Simulation summary

Task: estimate the DFT-r2SCAN result for Ga12Mn (Im-3, no. 204) (remark: doubtful).
Answer: lowest zone-centre optic mode frequency (negative when imaginary) 54.14 cm⁻¹

Task: estimate the DFT-HSE06 result for KIBr2 (P63/mmc).
Answer: theoretical Eg (direct) 2.978 eV and orientationally averaged effective hole mass (harmonic average) 2.052 m0

Experimentally, unstrained BiVO4 (I41/amd) has a volume of 14.63 Å³/atom (diffraction).
Task: estimate the DFT-PBEsol result for tetragonal zircon BiVO4 (I41/amd) (+3% uniaxial strain along [001]).
Answer: atomic volume 14.4 A^3/atom

Q: What does DFT-PBEsol give for AlInPdBa (R3m, no. 160) (remark: doubtful)?
A: The bulk resistivity × MFP, c direction is 25.34 10⁻¹⁶ Ω m².

Measurements on Fe (Fm-3m) find a volume of 11.58 Å³/atom (diffraction).
Q: What does MEAM (force field) give for Fe (Fm-3m, no. 225)?
A: The atomic volume is 11.8 A^3/atom.

Task: estimate the PBEsol+D3(BJ) result for ordered Cs0.5K0.5BeBr3 (Cm, no. 8) (-0.75% biaxial strain in the (100) plane).
Answer: total energy per atom referenced to zero strain 0.548 meV/atom and average of the two in-plane principal stresses (tension taken as positive) -0.412 GPa

Q: What does MACE-MPA-0 (machine-learned potential) give for CuCsC2 (P4/mmm, no. 123)?
A: The formation energy per atom is 0.20 eV per atom.

Q: What does DFT-HSE06 give for ordered Ge0.75Sn0.25O2 (Pmmm, no. 47)?
A: The theoretical Eg (direct) is 3.129 eV.

Q: What does DFT (LDA) give for HgAg2SiS3Te (Cm, no. 8)?
A: The atomic volume is 22.7 A^3/atom.

Q: What does DFT-r2SCAN give for ordered Sn0.25Ge0.75 (P3m1, no. 156)?
A: The N(E) within ~0.2 eV of EF is 0.047 states/eV per atom.

Q: What does r2SCAN+rVV10 give for ordered Hf0.5Ti0.5Se1.25S0.75 (P1, no. 1)?
A: The mean bond length at the Se site for 3-fold coordination is 2.613 angstrom.

Q: What does rVV10 give for SrAu4P2 (R-3m)?
A: The atomic volume is 21.0 A^3/atom.

Task: estimate the PET-OMAD-S (machine-learned potential) result for Al2InP2N (P3m1, no. 156).
Answer: lowest zone-centre optic mode frequency (negative when imaginary) 69.06 cm⁻¹, average lattice thermal conductivity at 300 K 25.41 W m⁻¹ K⁻¹, κL perpendicular to c at 300 K 29.57 W m⁻¹ K⁻¹, lattice thermal conductivity in the c direction at 300 K 17.07 W m⁻¹ K⁻¹ and average lattice thermal conductivity of the isotopically pure crystal at 300 K 25.45 W m⁻¹ K⁻¹

Q: What does SevenNet-l3i5 (machine-learned potential) give for Ni2Sc2Si (Immm, no. 71) (-1.5% biaxial strain in the (001) plane) (remark: without LO-TO splitting)?
A: The maximum zone-center phonon frequency (no LO-TO splitting) is 419 cm⁻¹.

Q: What does MACE-MPA-0 (machine-learned potential) give for Hf3Fe2Ni (P4/mmm)?
A: The atomic volume is 15.6 A^3/atom.

Q: What does Stillinger-Weber (force field) give for ordered Cd0.75Hg0.25Te (P-43m, no. 215)?
A: The formation energy referenced to the F-43m phases of CdTe and HgTe is 0.017 meV/atom.